PtTe5 in Cmmm by MACE-MPA-0 (machine-learned potential) => volume 31 Å³ per atom
ScTiMn4 in F-43m, spins parallel by WC => magnetic moment 0.3 μB per atom
Rb₂TeSeS₄ in P1, -2.4% [001] uniaxial strain by PBEsol (remark: doubtful) => hole mass (harmonic mean over directions) 1.200 m_e
Ga₂SeS in Cm, -3% [100] uniaxial strain by LMBJ => calculated smallest direct gap 2.764 eV
B₇NP₆ in I4̄m2 by HSE06 => calculated band gap 1.3 eV
Zr₃Ta₃Si₄ in Amm2 by PBEsol => formation energy -0.8 eV per atom
Pb₄CdS₅ in R3̄m by r²SCAN => calculated smallest direct gap 0.906 eV
BeCd₃Se₂Te₂ in Pmm2 by SG4 (remark: without LO-TO splitting) => highest zone-center phonon 438 cm⁻¹
tetragonal GeS₂ in I4̄2d by r²SCAN => volume 24 Å³ per atom; vs observed: volume = 22.88 Å³/atom (diffraction)
Ba₂N in R3̄m by vdW-DF3-opt2 (remark: without LO-TO splitting) => highest zone-center phonon 323 cm⁻¹
TaWTi₃C₅ in R3m, at the lattice parameters of ZrWTi₃C₅ by r²SCAN => mean distance to the nearest neighbour 2.201 Å, mean distance from the Ta site to its 6 nearest neighbours 2.225 Å
Cr3Ge in Fm-3m by MACE-MPA-0 (machine-learned potential) => shear modulus (Hill average) 41.71 GPa, Young's modulus (Hill average) 114.6 GPa, elastic constant C11 193.2 GPa, elastic constant C12 130.1 GPa, elastic constant C44 50.31 GPa, Poisson's ratio (Hill average) 0.374
WNi3 in P4/mmm by RPA@r2SCAN => formation energy 0.1 eV per atom
HfO3 in R-3m by MACE-MPA-0 (machine-learned potential) => volume 17 Å³ per atom
LiO2Br in P42/ncm by SevenNet-l3i5+D3(BJ) (machine-learned potential) => formation energy -0.8 eV per atom
TiMoCo₆ in P4/mmm, P4/mmm configuration, 33% heteroatomic pairs by PBEsol => calculated band gap 0.0 eV
Sc₆WO₁₂ in R3̄, at a pressure of 3 GPa by M11 => calculated band gap 10.2 eV
Cu2CdSiS3Se in Cm by r²SCAN => electron effective mass 0.19 electron masses
Ta₂Cu₃ in P4/nmm by LDA => density of states within about 0.2 eV of the Fermi level 0.723 states/eV per atom
Li₃AgLu₄Se₈ in P3̄m1 by HSE06 => calculated smallest direct gap 2.216 eV, median energy of the optical transitions 6.272 eV
Ag₄Cd₂SnGeS₈ in Pm, at a pressure of 3 GPa by r2SCAN0 => calculated smallest direct gap 2.601 eV
Sc₂LiGa₂ in P4/mbm by PBEsol => formation energy -0.5 eV per atom
SnSiTe₃ in P3̄1m by mTASK => density of states within about 0.2 eV of the Fermi level 0.346 states/eV per atom
VNiSi₃ in P2/m by HSE06 (remark: doubtful: the cell isn't fully relaxed) => density of states within about 0.2 eV of the Fermi level 0.264 states/eV per atom, spin polarisation near the Fermi level 20.25 %, largest spin moment on one atom 2.196 μB
Zr₄Ti₄Ag₃Hg in I4mm by SevenNet-l3i5 (machine-learned potential) => shear modulus (Hill average) 29.94 GPa, Young's modulus (Hill average) 81.86 GPa, elastic constant C11 144.5 GPa, elastic constant C12 69.19 GPa, elastic constant C13 87.82 GPa, elastic constant C33 148.6 GPa
C₉H₅N in P1̄ by rVV10 => formation energy 0.2 eV per atom
RbLiIrF₆ in P312 by SevenNet-0 (machine-learned potential) => volume 17 Å³ per atom
NbMoWReSe₈ in Pmm2, (010) in-plane biaxial strain of +0.75% by r2SCAN+D3(BJ) => volume 21 Å³ per atom
CdO in P63mc, at 8 GPa by LDA => calculated band gap 0.0 eV; vs observed: CdO (Fm-3m) at ambient pressure: optical gap = 2.1 eV (mostly optical gaps, may exceed electronic gap)
C₆H₈N₂O₃ in C2/c, at a pressure of 3 GPa by r2SCAN+D3(BJ) => volume 8 Å³ per atom; vs observed: C6H8N2O3 (C2/c) at ambient pressure: volume = 9.15 Å³/atom (120 K, diffraction)
AgZnPO4 in I-4 by HSE06 (remark: doubtful: two programs disagree under PBEsol) => lattice constant c 8.189 Å
PbZrN₂ in R3̄m by r²SCAN => elastic Debye temperature 439.5 K